DFT results

1. monoclinic InSe: r2SCAN + SOC r2SCAN gap with the coupling 1.28 eV; vs observed: InSe (R3m): band gap 1.26 eV (300 K, Photoluminescence)
2. Sr2Au7In (P-4m2): hybrid DFT (HSE06) computed band gap 0.00 eV
3. Y4RhCu3 (Pmm2): DFT (r2SCAN) nearest neighbours (Cu–Cu) 2.62 Å, nearest neighbours (Rh–Cu) 2.72 Å, nearest neighbours (Y–Rh) 2.84 Å, nearest neighbours (Y–Cu) 2.87 Å
4. MnVO3 (P-1): hybrid DFT (HSE06) sizes of the largest moments within atomic spheres (Mn) 4.10 μB, sizes of the largest moments within atomic spheres (V) 0.78 μB